DFT results

Task: estimate the PBE result for Fe2MnNiB4 in Pm.
Answer: total magnetic moment per atom 0.42 μ_B/atom

Task: estimate the GFN1-xTB (tight binding) result for InGaAlP3 in #156.
Answer: elastic stiffness c44 29.09 GPa, Poisson's ratio (Voigt–Reuss–Hill average) 0.298, Vickers hardness (empirical model) 4.971 GPa, longitudinal sound speed in the polycrystalline material 5.619 km s⁻¹, polycrystalline transverse sound velocity 3.012 km s⁻¹ and ΘD (elastic) 351.0 K

Task: estimate the PET-OMAD-S (machine-learned potential) result for Hg3Zn2CdS3Se3 in #157.
Answer: cell volume per atom 24.7 Å^3/atom

Q: What does PBE give for Pb2HfZrO6 in #160 (at 6 GPa)?
A: The directionally averaged hole effective mass (harmonic mean) is 0.765 mₑ.

Task: estimate the LDA result for InGaAl2P4 in #8 (-3% (001) biaxial strain).
Answer: directionally averaged hole effective mass (harmonic mean) 0.270 mₑ

Task: estimate the PET-OMat-S (machine-learned potential) result for WMo3 in C2/m (-0.5% biaxial strain in the (010) plane).
Answer: strain energy 1.092 meV per atom and average in-plane normal stress (+ tensile, − compressive) -2.225 GPa

Q: What does PBE give for Ba2ZrTiO6 in #123 (+2% (100) biaxial strain)?
A: The cell volume per atom is 14.7 Å^3/atom.

Task: estimate the LDA result for BaSb2 in P21/m (+3% biaxial strain in the (001) plane, other dimensions held).
Answer: DOS near EF (about ±0.2 eV) 0.172 states/eV per atom, strain energy 16.59 meV per atom and average in-plane normal stress (+ tensile, − compressive) 2.501 GPa

Task: estimate the PBE result for BaSrHf2O6 in #123.
Answer: CBM effective mass 0.48 mₑ

Q: What does PBEsol give for TiGeO4 in #65 (at 5 GPa)?
A: The cell volume per atom is 9.7 Å^3/atom.

Task: estimate the EAM (force field) result for hcp aluminum in #194 (-1% (0001) biaxial strain).
Answer: cell volume per atom 16.8 Å^3/atom
In the lab, unstrained Al (Fm-3m) shows a volume of 16.41 Å³/atom (diffraction).

Task: estimate the PBE result for HgZnSe2 in #156 ((10-10) plane strained biaxially by +1.6%, remaining dimensions unchanged).
Answer: strain energy 4.026 meV per atom and average in-plane normal stress (+ tensile, − compressive) 1.686 GPa